ordered AlP₀.₂₅Sb₀.₇₅ (Pmm2), biaxial ε∥ = -1%, (001) plane / DFT (PBEsol) / distance from Sb to its farthest first-shell neighbor: 2.682 Å / out-of-plane strain ε⊥ for the (001) orientation: 1.017 %
Sc₂Se₂Te, 2D sheet, in-plane strain: +0.75%, biaxial / PET-MAD-S 1.6 (machine-learned potential) / energy difference ΔE with respect to the unstrained lattice: 1.066 meV/atom / avg. in-plane σ2D (tension > 0): 0.802 N/m
lithium niobite (P3m1) / r2SCAN meta-GGA (remark: doubtful: it includes the strain energy of another functional's geometry) / energy relative to the P63/mmc ordering: 290.4 meV/atom
HfNb2TiC4 (C2/m), -0.5% biaxial strain in the (100) plane / r2SCAN meta-GGA / distance from Ti to its farthest first-shell neighbor: 2.221 Å / out-of-plane strain ε⊥ for the (100) orientation: 0.299 %
ScCu₂ (I4/mmm) / PET-OMAD-S (machine-learned potential) / cell volume per atom: 14.5 Å³ per atom
NaBi (P4/mmm) / r2SCAN meta-GGA (remark: without LO-TO splitting) / maximum zone-center phonon frequency (no LO-TO splitting): 162 cm^-1
AgCu2Br3 (Cmcm) / r2SCAN meta-GGA / cell volume per atom: 25.7 Å³ per atom
silver bifluoride (R3̄m) / PET-MAD-S 1.6+D3(BJ) (machine-learned potential) (remark: without LO-TO splitting) / maximum zone-center phonon frequency (no LO-TO splitting): 1480 cm^-1
NbTaCSi (Pmm2) / MACE-MPA-0 (machine-learned potential) / compression modulus: 155 GPa
Ge₂SbScSe₅, 2D sheet, in-plane strain: -2%, biaxial / DFT (PBEsol) (remark: doubtful) / valence band maximum below the vacuum level: 4.54 eV
GaAl2N3 (P3m1), +4.5% shear strain between [11-20] and [1-100] / DFT (PBEsol) (remark: doubtful) / hole effective mass mh* harmonically averaged over directions: 0.582 m0
hafnium silicate (R3̄m) / SCAN / calculated E_gap: 4.32 eV [experiment: HfSiO4 (amorphous): band gap 6.0 eV]
ordered Ge₀.₉Si₀.₁ (I4̄m2), (001) plane strained biaxially by +2.4%, remaining dimensions unchanged / GFN1-xTB (tight binding) / energy difference ΔE with respect to the unstrained lattice: 12.71 meV/atom / direction-averaged in-plane stress σip (positive for tension): 3.287 GPa
ordered Cd₀.₅Zn₀.₅SnO₃ (R3), R3 atomic arrangement with 50% mixed pairs / DFT (PBEsol) / cell volume per atom: 12.2 Å³ per atom
Nb3HfO8 (C222), on the lattice of Nb3TiO8 / BLYP / density of states within about 0.4 eV of the Fermi energy: 0.333 states/eV per atom
hexagonal-diamond Ge (P63/mmc) / GFN1-xTB (tight binding) / Hill shear modulus: 30.96 GPa / Hill Young's modulus EH: 80.93 GPa / elastic stiffness constant C11: 114.5 GPa / elastic stiffness constant C12: 55.37 GPa / elastic stiffness constant C13: 40.53 GPa / elastic stiffness constant C33: 127.1 GPa [experiment: Ge (Fd-3m): shear modulus 54.8 GPa, Young's modulus 128 GPa]
24R-ZnS (R3m), +1% uniaxial strain along [0001] / Stillinger-Weber (force field) / energy difference ΔE with respect to the unstrained lattice: 0.382 meV/atom / axial stress under uniaxial loading (tensile positive): 0.622 GPa
Mo₃S₄Se₂, 2D sheet / DFT (PBE) (remark: doubtful) / valence band maximum below the vacuum level: 5.94 eV
bismuth tantalate (Cmmm) / AM05 / cell volume per atom: 14.3 Å³ per atom [experiment: BiTaO4 (Pnna): volume 13.72 Å³/atom (diffraction)]
In₄B₂N₃P₃ (P3m1) / DFT-LDA (remark: doubtful: it includes the strain energy of another functional's geometry) / formation energy: 0.08 eV atom⁻¹
tungsten trisulfide (P6/mmm), pressurized to 4 GPa / DFT (PBEsol) / change in cell volume: -4.718 %
ZrNiAuIn (P4mm) / SCAN / density of states within about 0.2 eV of the Fermi energy: 0.354 states/eV per atom / ⟨vF⟩: 6.550 10⁵ m/s
fcc nickel, ferromagnetic / rSCAN (remark: doubtful: the average over energy may be far from the value at the Fermi level itself, and can even change the other way) / density of states within about 0.4 eV of the Fermi energy: 1.229 states/eV per atom / degree of spin polarisation around EF: -75.83 %
alpha-bismuth selenide, biaxial ε∥ = +3%, (0001) plane / PET-OMat-S+D3(BJ) (machine-learned potential) (remark: without LO-TO splitting) / maximum zone-center phonon frequency (no LO-TO splitting): 161 cm^-1 [experiment: unstrained Bi2Se3 (R-3m): highest zone-centre phonon 173 cm⁻¹ (Raman)]